- Rh4CoAl5 in P4/mmm, (101) surface, 11.6 Å film: r²SCAN E$_{surf}$ 2.83 J/m2
- Pu$_{2}$TaRh$_{9}$ (0001) surface in P$\bar{3}$m1, 6.8 Å thick layer: PET-OMat-S (machine-learned potential) E$_{surf}$ 1.58 J/m2
- V7Rh in Im-3m, Ir substituting for Rh, 1 in 4: GGA-PBEsol N(E) within ~0.4 eV of E$_{F}$ 1.202 states/eV per atom
- NbPt$_{2}$Pd$_{6}$ (001) surface in C2/m, 5.9 Å thick layer: SCAN+rVV10 workfunction 5.12 eV
- PtTa$_{2}$S$_{2}$Se$_{4}$, 2D form: r²SCAN (remark: doubtful) workfunction 5.25 eV
- MgNb$_{2}$Ir$_{3}$ (110) surface in P4/mmm, 4.1 Å thick layer: HSE03 theoretical band gap E$_{g}$ 0.00 eV
- LaIrAl$_{2}$ in R3m: GGA-PBEsol N(E) within ~0.4 eV of E$_{F}$ 0.663 states/eV per atom
- La2Pd3CuAl4 in P-4m2, Li substituting for Cu, 1 in 4: HSE06 N(E) within ~0.4 eV of E$_{F}$ 0.556 states/eV per atom
- Mo$_{3}$Te$_{4}$ in R$\bar{3}$, substitutional Ti impurity at the Mo site (Ti$_{\mathrm{Mo}}$), sublattice concentration 1/12: r²SCAN theoretical energy separation between the highest filled and lowest empty states 0.000 eV
- Ti5NbC2N4 in P3m1, neutral N vacancy (site 1 of 4), 48-atom cell, from the pure elements: r²SCAN formation energy 2.26 eV
- Ca$_{2}$Ru$_{2}$O$_{7}$ in Imma, neutral Ru vacancy defect (Vac$_{\mathrm{Ru}}$) (site 1 of 2), periodic cell with 44 atoms: LDA N(E) within ~0.4 eV of E$_{F}$ 0.626 states/eV per atom, spin polarisation in the vicinity of the Fermi level 10.30 %, total spin magnetic moment of the cell 4.536 μ_B, largest local magnetic moment (spin contribution) 1.300 μ_B
- PdAgS$_{4}$ (010) surface in P2/c, 11.6 Å thick layer: MACE-MPA-0 (machine-learned potential) E$_{surf}$ 0.23 J/m2
- TaFe$_{2}$Al in P4/mmm: HSE06 theoretical energy separation between the highest filled and lowest empty states 0.030 eV
- La$_{5}$Zn$_{4}$Al (110) surface in P4/mmm, 10.4 Å thick layer: r²SCAN E$_{surf}$ 0.81 J/m2
- Mn$_{2}$SbVO$_{6}$ (010) surface in P2$_{1}$/c, 5.4 Å thick layer: HSE06 (remark: not the ground state) largest local magnetic moment (spin contribution) 4.320 μ_B
- MgBrAt in C2/m, sheet, 1 layer: r2SCAN+D4+SOC CBM depth below vacuum 2.29 eV
- B-type Y$_{2}$O$_{3}$, substitutional Si impurity at the O site (Si$_{\mathrm{O}}$) (site 3 of 5), sublattice concentration 1/27: MS0 (remark: doubtful: it includes the strain energy of another functional's geometry) substitution energy E$_{sub}$ 10.65 eV
- LaCuO$_{3}$ in Imma, neutral O interstitial (O$_{\mathrm{i}}$), vs. pure elements, 40 atoms/cell: HSE06 (remark: doubtful: it includes the strain energy of another functional's geometry) formation energy 5.45 eV
- wurtzite ZnTe in P63mc, P substituting for Zn, 1 in 18: HSE06 theoretical maximum bandgap in the neighbourhood of the Fermi energy 1.060 eV, theoretical energy separation between the highest filled and lowest empty states 1.060 eV, total spin magnetic moment of the cell 1 μ_B, largest local magnetic moment (spin contribution) 0.473 μ_B; vs experiment: ZnTe (P63mc): band gap = 2.3 eV (nanostructure, micro-photoluminescence of single nanowires at room temperature)
- Cr$_{4}$AuGeC$_{2}$ in P$\bar{6}$m2: GGA-PBEsol ΔE$_{f}$ -0.10 eV atom⁻¹
- Ni, Sn at a substitutional site (Sn$_{\mathrm{Ni}}$), sublattice concentration 1/27: MACE-MPA-0 (machine-learned potential) substitution energy E$_{sub}$ -0.07 eV
- CoAg2Cu3 in P-3m1: r²SCAN atomic volume 13.5 Å³ per atom
- Pt$_{4}$NaNi$_{11}$ in Ama2, long dopant–dopant distance: r²SCAN shortest Na···Na pair distance d$_{min}$ 4.537 Å
- Sr$_{4}$In$_{2}$Au$_{6}$Sn$_{3}$Ge$_{5}$ in Fmm2: r²SCAN atomic volume 23.5 Å³ per atom
- BaAl$_{2}$Sn$_{2}$ in P4/nmm, neutral Ba vacancy defect (Vac$_{\mathrm{Ba}}$), vs. pure elements, 30 atoms/cell: optB88-vdW (remark: doubtful: it includes the strain energy of another functional's geometry) formation energy 2.33 eV
- V$_{8}$W (101) surface in I4/mmm, 8.5 Å thick layer: r²SCAN N(E) within ~0.2 eV of E$_{F}$ 1.315 states/eV per atom
- LaSeO$_{3}$F (010) surface in P$\bar{1}$, 13.4 Å thick layer: HSE06 E$_{surf}$ 0.51 J/m2
- OsTlOCl4, P substituting for O in a sheet, 1 in 4: HSE06 workfunction 6.63 eV
- Hf$_{3}$TaS$_{2}$Te$_{5}$Se in Pm: rVV10 N(E) within ~0.4 eV of E$_{F}$ 0.406 states/eV per atom, Voigt–Reuss–Hill shear modulus 19.69 GPa, isotropic Young's modulus in the Voigt–Reuss–Hill (VRH) scheme 48.65 GPa, highest zone-center phonon frequency of the computed cell 284.7 cm^-1, energy relative to the composition-weighted average of Hf$_{3}$TaS$_{2}$Se$_{6}$ and Hf$_{3}$TaS$_{2}$Te$_{6}$ in their P2/m forms 6.534 meV per atom, ν$_{VRH}$ 0.236
- YZrBi (100) surface in I4/mmm, 8.5 Å thick layer: r²SCAN E$_{surf}$ 1.29 J/m2
- In$_{3}$Ga$_{2}$P$_{4}$As in I$\bar{4}$m2, substitutional Sn impurity at the In site (Sn$_{\mathrm{In}}$) (next to 2 As and 2 P), sublattice concentration 1/9: GGA-PBEsol (remark: doubtful: it relaxed to a cell whose proportions differ from the given one's by over 8%) substitution energy E$_{sub}$ 1.05 eV
- SrRuSi3 in I4mm, neutral Si vacancy (4-fold site), 25-atom cell: HSE06 N(E) within ~0.4 eV of E$_{F}$ 0.417 states/eV per atom